Calculated properties

Na4Pt2S2TeSe [Cm]; PBEsol; first-shell ⟨d⟩ at the Na site 3.252 Å
Cu3 Sc1 Y2 [P4/mmm]; BEEF-vdW; formation energy per atom -0.26 eV atom⁻¹
Cd1 Mg2 O4 Zn1 [Pmmm]; SG4; hole effective mass (harmonic mean over directions) 0.829 m_0
S8 Sn1 Ti3 [C2/m]; rVV10; frequency of the lowest Γ-point optical mode (negative values denote imaginary frequencies) -121.5 1/cm
Mg1 S1 Se1 Te1 Zn2 [P1]; PBEsol; conduction-band effective mass 0.14 m_0
InSeI [C2/m]; rVV10; volume per atom 34.9 A^3/atom [expt.: InSeI (I41/a): volume 36.45 Å³/atom (diffraction)]
Co1 Mo2 Ni1 Ti8 [I4/mmm]; r2SCAN+rVV10; volume per atom 15.1 A^3/atom
ordered Ge₀.₂₅Si₀.₇₅ [I4̄2d]; LMBJ; computed band-gap energy 1.16 eV
F1 Nb1 O2 [Imma]; HSE06; computed E_g (direct) 3.427 eV [expt.: F1 Nb1 O2 (alloy, Pm-3m): band gap 3.29 eV (UV-vis diffuse reflectance)]
Au2 P1 Rb1 Se4 [I222], at 1.5 GPa; PBEsol; volume per atom 26.0 A^3/atom
Ag2 K2 Se1 Te1 [P6̄m2]; N12; frequency of the lowest Γ-point optical mode (negative values denote imaginary frequencies) 29.29 1/cm
rhombohedral BiFeO₃ [R3c], -3% biaxial strain in the (0001) plane; MACE-MPA-0 (machine-learned potential); frequency of the lowest Γ-point optical mode (negative values denote imaginary frequencies) 90.37 1/cm
Na3 Se4 Ta1 [I4̄2m]; PBEsol; conduction-band effective mass 0.96 m_0
Ag2 S1 Sc2 Se3 [C2]; PBEsol; volume per atom 25.7 A^3/atom
B1 ZrC, -1% uniaxial strain along [111]; HSE06; computed band-gap energy 0.00 eV
Ta4 Ti1 [R3̄m]; HSE06; volume per atom 17.9 A^3/atom
As2 Ca1 Co2 [P3̄m1]; MS-B86bl; density of electronic states g(E) within roughly 0.2 eV on either side of the Fermi level 0.799 states/eV per atom
ordered Ga₀.₂₅Al₀.₇₅N [Cm], -1.5% biaxial strain in the (001) plane; HSE06; computed E_g (direct) 5.053 eV [expt.: Ga0.25Al0.75N (alloy, wurtzite, P63mc): band gap 5.25 eV (film, 300 K, deep-UV photoluminescence)]
S2 Se2 Te1 Zn5 [R3m]; r2SCAN+D3(BJ) (remark: doubtful); static k value 9.4
Au1 Ru1 Sn1 Zn1 [F4̄3m]; PBEsol; volume per atom 16.1 A^3/atom
Cu1 Ge1 Zn1 [F4̄3m], on the lattice of AuZnGe; HSE06 (remark: without LO-TO splitting); highest optical phonon frequency at Γ 138 1/cm
Cd5 Hg2 S6 Se1 [Imm2], +2% uniaxial strain along [100], other dimensions held; PET-OMat-S (machine-learned potential) (remark: without LO-TO splitting); highest optical phonon frequency at Γ 261 1/cm
Cd1 In1 Sb1 [P6₃mc]; PBEsol; volume per atom 26.8 A^3/atom
zinc-blende NiN; PBEsol+DMFT; maximum dynamically screened moment of a d shell in the paramagnetic state 0.135 μ_B; largest instantaneous d-shell magnetic moment 1.276 μ_B; m*/m_band 1.276
Au2CdSnS4 [I-42m]; r2SCAN; frequency of the lowest Γ-point optical mode (negative values denote imaginary frequencies) -41.73 1/cm
ordered In₁.₅Ga₀.₅O₃ [R3]; MACE-MPA-0 (machine-learned potential); volume per atom 12.3 A^3/atom
Y2LuInO [P4/mmm], at 15 GPa; HSE06; computed band-gap energy 0.00 eV
CaLaAuCu [F-43m]; r2SCAN; electrical resistivity at 300 K 29.7 uOhm cm
As4 Ga3 In2 Sb1 [R3m], +1% biaxial strain in the (0001) plane; PET-OMAD-S (machine-learned potential); frequency of the lowest Γ-point optical mode (negative values denote imaginary frequencies) 30.15 1/cm
Mg3Cd2ZnS6 [P3m1]; PET-OMat-S+D3(BJ) (machine-learned potential); formation energy per atom -1.11 eV atom⁻¹
Ag1 Al1 Ni1 Ti1 [F4̄3m], on the lattice of TiRhNiAl; r2SCAN; net magnetic moment μ 0.00 μB/atom
Nb3 Rh1 [P4/mmm]; PBEsol (remark: without LO-TO splitting); highest optical phonon frequency at Γ 250 1/cm